Computed values

crystal  space group  system  experiment  theory  remark  result
Sc3AgGa2  P4/mmm  -  -  PBEsol  -  DOS within ~0.2 eV of EF 0.777 states/eV per atom; G_VRH 27.51 GPa; E_VRH 74.71 GPa; elastic tensor component C11 106.4 GPa; elastic tensor component C12 69.44 GPa; elastic tensor component C13 85.93 GPa
Sc3Bi2Se  Immm  -  -  r2SCAN  without LO-TO splitting  maximum zone-center phonon frequency (no LO-TO splitting) 221 cm-1
Ag2HgSiSe4  I-42m  -  -  PBEsol  without LO-TO splitting  maximum zone-center phonon frequency (no LO-TO splitting) 395 cm-1
InGaAlAs3  C2221  -  -  r2SCAN  -  hole effective mass (harmonic mean over directions) 0.157 m₀
GaS  R-3m  -  GaS (P63/mmc): volume 21.57 Å³/atom (diffraction)  rev-vdW-DF2  -  cell volume per atom 21.9 Å3/atom
Sc4IrAu  P4/mmm  -  -  PET-OMat-S (machine-learned potential)  without LO-TO splitting  maximum zone-center phonon frequency (no LO-TO splitting) 261 cm-1
Mg3CdTe4  P-43m  -1% uniaxial strain along [111]  -  OFR2  -  strain energy Es 0.568 meV/atom; uniaxial stress σ (positive in tension) -0.493 GPa
VTiGe  P-62m  -  -  HSE06  -  computed band gap 0.00 eV
KNaTiF6  P312  +3% biaxial strain in the (10-10) plane  -  r2SCAN+D3(BJ)  -  mean electronic dielectric constant ε∞ 1.935; directionally averaged long-wavelength refractive index 1.391
Zn2SiO4-III  -  -0.5% biaxial strain in the (010) plane  unstrained Zn2SiO4 (willemite, R-3): static permittivity 6.6 (ceramic, millimetre-wave frequency)  PBEsol  -  low-frequency dielectric constant 6.9
AgBS2  C2/m  on the lattice of AgBSe2  -  HISS  -  DOS within ~0.2 eV of EF 0.280 states/eV per atom
RaSrBr4  R-3m  -  -  r2SCAN+D4  -  mean electronic dielectric constant ε∞ 3.071; directionally averaged long-wavelength refractive index 1.753; birefringence Δn (ne − no) -0.001
Tl2SnZn2Te4  C2/m  -  -  r2SCAN  without LO-TO splitting  maximum zone-center phonon frequency (no LO-TO splitting) 179 cm-1
rhombohedral Al4C3  R-3m  -  volume 11.42 Å³/atom (diffraction)  rVV10  -  cell volume per atom 11.8 Å3/atom
B2NP  P-4m2  -  -  LDA (VWN)  -  hole effective mass (harmonic mean over directions) 0.260 m₀
Ca4H5F3  P-43m  -  -  MS2  doubtful  hole effective mass (harmonic mean over directions) 1.641 m₀
Ba3SrNb2O9  P-3m1  -1.5% biaxial strain in the (10-10) plane  -  PBEsol  -  strain energy Es 3.758 meV/atom; mean in-plane stress (negative in compression) -2.584 GPa
SiGe2S6  Fdd2  -  -  r2SCAN  -  min. optical phonon freq. at Γ (imag. as negative) 37.06 cm-1; mean electronic dielectric constant ε∞ 4.153; directionally averaged long-wavelength refractive index 2.038
ScInN2  Pmmn  -2% uniaxial strain along [001]  -  r2SCAN  -  strain energy Es 5.046 meV/atom; uniaxial stress σ (positive in tension) -6.558 GPa
BaLaAu2Zn2  P-3m1  -  -  BLYP  -  cell volume per atom 27.4 Å3/atom
BeZn3S4  P-4m2  -  -  TASK  -  computed min. direct gap 4.368 eV
TiIr2Ga  Fm-3m  -  -  rev-vdW-DF2  -  min. optical phonon freq. at Γ (imag. as negative) -39.22 cm-1
Y2Sc  Cmcm  -  -  PBEsol  -  computed band gap 0.00 eV
HfZr2NbN4  Pmmm  -  -  SevenNet-0 (machine-learned potential)  without LO-TO splitting  maximum zone-center phonon frequency (no LO-TO splitting) 470 cm-1
Co2CuAl2  Cm  -  -  EAM (force field)  doubtful: it relaxed to a cell whose proportions differ from the given one's by over 8%  highest Γ-point phonon frequency of the simulation cell 368.0 cm-1
Mg3Zr2  R-3m  +2% biaxial strain in the (0001) plane  -  r2SCAN  -  lattice parameter along the a axis 3.291 Å; lattice parameter c 38.55 Å; mass density 3.518 g/cc; mean distance to the closest neighbouring atom 3.153 Å; d_min(Mg–first shell) 3.203 Å; longest Mg–neighbour distance in the first coordination sphere 3.291 Å
MgAuZn2  I4/mmm  -  -  r2SCAN  -  resistivity ρ at 300 K 6.9 uOhm cm
Ag3Ga  Pm-3m  -1.6% biaxial strain in the (111) plane  -  r2SCAN  -  cell volume per atom 16.7 Å3/atom
Gd3RbNa2S6  C2/m  -  -  HSE06  -  formation energy -1.98 eV atom⁻¹
Ba2SrCaS4  P2/m  -  -  sX-LDA  -  computed min. direct gap 2.571 eV; hole effective mass (harmonic mean over directions) 0.571 m₀
In4SeS3  Pm  -  -  vdW-DF-C09  -  cell volume per atom 27.1 Å3/atom
AlV3O6  R3  -  -  HISS  not the ground state; doubtful  computed band gap 3.31 eV